crystal; symmetry; experimental value; functional; calculated E_g [eV]
Cu(SCN)2; P-1; band gap 1.3 eV (triclinic chain structure, powder, diffuse reflectance); HSE06 hybrid DFT; 2.23
MgAs2Te4; #166; -; HSE06+D3; 0.74